## Zr3NbTi2Ge4 (Amm2), -1.6% biaxial strain in the (100) plane
r²SCAN results
cell parameter a: 3.784 angstrom
b lattice parameter: 9.674 angstrom
cell length c: 9.608 angstrom
crystallographic density Dx: 7.109 g/cm³
mean distance to the closest neighbouring atom: 2.618 angstrom
shortest Nb–neighbor distance in the first coordination shell: 2.645 angstrom

## MgNi2O4 (I41/a), spins ferromagnetic
GGA-PBEsol results
cell parameter a: 5.841 angstrom
cell length c: 8.072 angstrom
crystallographic density Dx: 4.961 g/cm³
mean distance to the closest neighbouring atom: 1.885 angstrom

## tetragonal Cr2B
r²SCAN results
cell parameter a: 5.109 angstrom
cell length c: 4.245 angstrom
crystallographic density Dx: 6.884 g/cm³
mean distance to the closest neighbouring atom: 2.161 angstrom
shortest B–neighbor distance in the first coordination shell: 2.122 angstrom
distance from boron to the furthest atom in its first coordination sphere: 2.181 angstrom
expt.: a = 5.18, c = 4.31 Å (Fe2B type), density = 6.53 g/cm³ (CuAl2 type, theoretical (X-ray) density)

## Sc4CoAg3 (P4/mmm)
GGA-PBEsol results
cell parameter a: 3.221 angstrom
cell length c: 13.97 angstrom
crystallographic density Dx: 6.441 g/cm³
mean distance to the closest neighbouring atom: 2.843 angstrom
shortest Co–neighbor distance in the first coordination shell: 2.718 angstrom
distance from cobalt to the furthest atom in its first coordination sphere: 2.718 angstrom

## Hf3S3Se2Te (P3m1)
r2SCAN+D3(BJ) results
cell parameter a: 3.712 angstrom
cell length c: 18.46 angstrom
crystallographic density Dx: 6.915 g/cm³
mean distance to the closest neighbouring atom: 2.615 angstrom

## Ga2AsP (Pmc21)
HSE results
cell parameter a: 3.930 angstrom
b lattice parameter: 6.803 angstrom
cell length c: 6.469 angstrom
crystallographic density Dx: 4.711 g/cm³
mean distance to the closest neighbouring atom: 2.389 angstrom

## TiCl2 (Fmm2)
HSE06+D3 results
cell parameter a: 3.221 angstrom
b lattice parameter: 12.82 angstrom
cell length c: 5.568 angstrom
crystallographic density Dx: 3.431 g/cm³
mean distance to the closest neighbouring atom: 2.434 angstrom
expt.: TiCl2 (C6, P-3m1): density = 3.13 g/cm³

## TaMoN (P4/nmm)
r²SCAN results
cell parameter a: 3.081 angstrom
cell length c: 7.829 angstrom
crystallographic density Dx: 13.00 g/cm³
mean distance to the closest neighbouring atom: 2.196 angstrom
expt.: a = 3.081, c = 7.8 Å (Z phase, filled θ-CuTi type)

## C8H6N2O2S4 (P-1), at 4 GPa
HSE06+D3 results
cell parameter a: 4.483 angstrom
cell length c: 9.677 angstrom
crystallographic density Dx: 2.094 g/cm³
mean distance to the closest neighbouring atom: 1.289 angstrom
shortest S–neighbor distance in the first coordination shell: 1.625 angstrom
distance from sulfur to the furthest atom in its first coordination sphere: 1.735 angstrom
expt.: C8H6N2O2S4 (P-1): a = 4.733, b = 5.627, c = 10.879 Å (single crystal, 298 K, single-crystal X-ray diffraction, on the paper's own axes)

## Ag2Cu4Pt (Imm2), +3.6% uniaxial strain along [100]
r²SCAN results
cell parameter a: 2.862 angstrom
b lattice parameter: 3.368 angstrom
cell length c: 20.06 angstrom
crystallographic density Dx: 11.42 g/cm³
mean distance to the closest neighbouring atom: 2.581 angstrom
shortest Ag–neighbor distance in the first coordination shell: 2.644 angstrom

## Ta3FeCo7Sn (R3m)
GGA-PBEsol results
cell parameter a: 4.748 angstrom
cell length c: 22.92 angstrom
crystallographic density Dx: 12.57 g/cm³
mean distance to the closest neighbouring atom: 2.461 angstrom
shortest Sn–neighbor distance in the first coordination shell: 2.765 angstrom
distance from tin to the furthest atom in its first coordination sphere: 2.919 angstrom

## Mo2Ni (I4/mcm), +0.8% biaxial strain in the (001) plane
r²SCAN results
cell parameter a: 5.969 angstrom
cell length c: 4.745 angstrom
crystallographic density Dx: 9.845 g/cm³
mean distance to the closest neighbouring atom: 2.494 angstrom
shortest Mo–neighbor distance in the first coordination shell: 2.555 angstrom
distance from molybdenum to the furthest atom in its first coordination sphere: 2.560 angstrom

## TaNb2WS8 (P-6m2)
r2SCAN+rVV10 results
cell parameter a: 3.293 angstrom
cell length c: 24.67 angstrom
crystallographic density Dx: 5.786 g/cm³
mean distance to the closest neighbouring atom: 2.456 angstrom

## Nb2PdPtGe2 (Pmc21)
GGA-PBEsol results
cell parameter a: 3.881 angstrom
b lattice parameter: 7.518 angstrom
cell length c: 6.431 angstrom
crystallographic density Dx: 11.20 g/cm³
mean distance to the closest neighbouring atom: 2.525 angstrom

## Sr2Mn4Si3Ge (Amm2)
GGA-PBEsol results
cell parameter a: 5.642 angstrom
b lattice parameter: 5.639 angstrom
cell length c: 10.84 angstrom
crystallographic density Dx: 5.317 g/cm³
mean distance to the closest neighbouring atom: 2.508 angstrom
shortest Si–neighbor distance in the first coordination shell: 2.337 angstrom

## Ta2IrAl5 (C2/m)
r²SCAN results
cell parameter a: 9.781 angstrom
b lattice parameter: 5.612 angstrom
cell length c: 5.521 angstrom
crystallographic density Dx: 9.083 g/cm³
mean distance to the closest neighbouring atom: 2.760 angstrom
∠(a, c) of the conventional cell: 123.8 degrees

## Co6AlGa (P4/mmm), +1.5% biaxial strain in the (110) plane
GGA-PBEsol results
cell parameter a: 3.617 angstrom
cell length c: 6.789 angstrom
crystallographic density Dx: 8.424 g/cm³
mean distance to the closest neighbouring atom: 2.480 angstrom
shortest Ga–neighbor distance in the first coordination shell: 2.479 angstrom
distance from gallium to the furthest atom in its first coordination sphere: 2.596 angstrom

## SnV2S5Te (P3m1)
r2SCAN+D3(BJ) results
cell parameter a: 3.404 angstrom
cell length c: 18.20 angstrom
crystallographic density Dx: 4.622 g/cm³
mean distance to the closest neighbouring atom: 2.482 angstrom
shortest V–neighbor distance in the first coordination shell: 2.350 angstrom
distance from vanadium to the furthest atom in its first coordination sphere: 2.428 angstrom

## TaNbRu4Co2 (Pmm2)
r²SCAN results
cell parameter a: 3.791 angstrom
b lattice parameter: 3.826 angstrom
cell length c: 7.538 angstrom
crystallographic density Dx: 12.09 g/cm³
mean distance to the closest neighbouring atom: 2.638 angstrom

## TiVN2 (R-3m), -0.75% biaxial strain in the (0001) plane
r²SCAN results
cell parameter a: 2.935 angstrom
cell length c: 28.95 angstrom
crystallographic density Dx: 5.849 g/cm³
mean distance to the closest neighbouring atom: 2.070 angstrom
shortest N–neighbor distance in the first coordination shell: 2.051 angstrom
distance from nitrogen to the furthest atom in its first coordination sphere: 2.113 angstrom

## Ti3TaSn2 (P-3m1)
r²SCAN results
cell parameter a: 4.694 angstrom
cell length c: 5.713 angstrom
crystallographic density Dx: 8.562 g/cm³
mean distance to the closest neighbouring atom: 2.785 angstrom

## C2GeSi (R3m), at 4 GPa
r2SCAN+rVV10 results
cell parameter a: 2.871 angstrom
cell length c: 38.71 angstrom
crystallographic density Dx: 4.497 g/cm³
mean distance to the closest neighbouring atom: 1.836 angstrom
shortest C–neighbor distance in the first coordination shell: 1.535 angstrom
distance from carbon to the furthest atom in its first coordination sphere: 1.840 angstrom

## C50H60N4S2 (P-1), at 4 GPa
r2SCAN+D3(BJ) results
cell parameter a: 6.608 angstrom
b lattice parameter: 7.095 angstrom
cell length c: 19.29 angstrom
crystallographic density Dx: 1.490 g/cm³
mean distance to the closest neighbouring atom: 1.135 angstrom
shortest N–neighbor distance in the first coordination shell: 1.156 angstrom
expt.: C50H60N4S2 (P-1): a = 7.207, b = 7.742, c = 21.258 Å (293 K, X-ray diffraction, on the paper's own axes)

## WFeIr6 (P4/mmm)
GGA-PBEsol results
cell parameter a: 5.401 angstrom
cell length c: 3.821 angstrom
crystallographic density Dx: 20.75 g/cm³
mean distance to the closest neighbouring atom: 2.698 angstrom

## FeSeO (P21/c), at 5 GPa
HSE results
cell parameter a: 5.281 angstrom
b lattice parameter: 5.181 angstrom
cell length c: 5.296 angstrom
crystallographic density Dx: 7.116 g/cm³
mean distance to the closest neighbouring atom: 1.900 angstrom
shortest O–neighbor distance in the first coordination shell: 1.841 angstrom

## TiNb3S8 (P-3m1), -2% biaxial strain in the (0001) plane
r2SCAN+D3(BJ) results
cell parameter a: 6.609 angstrom
cell length c: 5.896 angstrom
crystallographic density Dx: 4.341 g/cm³
mean distance to the closest neighbouring atom: 2.430 angstrom
shortest Ti–neighbor distance in the first coordination shell: 2.414 angstrom
distance from titanium to the furthest atom in its first coordination sphere: 2.414 angstrom

## UPSe (P4/nmm), +1.6% uniaxial strain along [001]
GGA-PBEsol results
cell parameter a: 3.809 angstrom
cell length c: 8.222 angstrom
crystallographic density Dx: 9.687 g/cm³
mean distance to the closest neighbouring atom: 2.789 angstrom
shortest U–neighbor distance in the first coordination shell: 2.837 angstrom
distance from uranium to the furthest atom in its first coordination sphere: 3.091 angstrom
expt.: unstrained UPSe (ZrSiS type, P4/nmm): a = 3.951, c = 8.185 Å

## nevskite (BiSe) (P-3m1), -1.5% uniaxial strain along [1-100]
r2SCAN+D3(BJ) results
cell parameter a: 4.172 angstrom
cell length c: 23.53 angstrom
crystallographic density Dx: 8.008 g/cm³
mean distance to the closest neighbouring atom: 2.911 angstrom
shortest Se–neighbor distance in the first coordination shell: 2.843 angstrom
distance from selenium to the furthest atom in its first coordination sphere: 3.092 angstrom
expt.: unstrained BiSe (P-3m1): a = 5.99 Å (298 K), density = 7.98 g/cm³

## Ba2YZrO6 (C2/m)
r²SCAN results
cell parameter a: 10.52 angstrom
b lattice parameter: 6.070 angstrom
cell length c: 6.110 angstrom
crystallographic density Dx: 5.751 g/cm³
mean distance to the closest neighbouring atom: 2.238 angstrom
∠(a, c) of the conventional cell: 125.4 degrees

## ScCoZn (Imma), -2% biaxial strain in the (100) plane
r²SCAN results
cell parameter a: 5.119 angstrom
b lattice parameter: 5.065 angstrom
cell length c: 6.634 angstrom
crystallographic density Dx: 6.537 g/cm³
mean distance to the closest neighbouring atom: 2.530 angstrom
shortest Co–neighbor distance in the first coordination shell: 2.448 angstrom

## Ca2RuPdZn (Imm2)
r²SCAN results
cell parameter a: 4.162 angstrom
b lattice parameter: 8.773 angstrom
cell length c: 5.668 angstrom
crystallographic density Dx: 5.665 g/cm³
mean distance to the closest neighbouring atom: 2.713 angstrom

## Cd2Hg3S2Te3 (Imm2), at 4.5 GPa
r²SCAN results
cell parameter a: 4.053 angstrom
b lattice parameter: 5.724 angstrom
cell length c: 20.54 angstrom
crystallographic density Dx: 8.875 g/cm³
mean distance to the closest neighbouring atom: 2.784 angstrom
shortest Hg–neighbor distance in the first coordination shell: 2.711 angstrom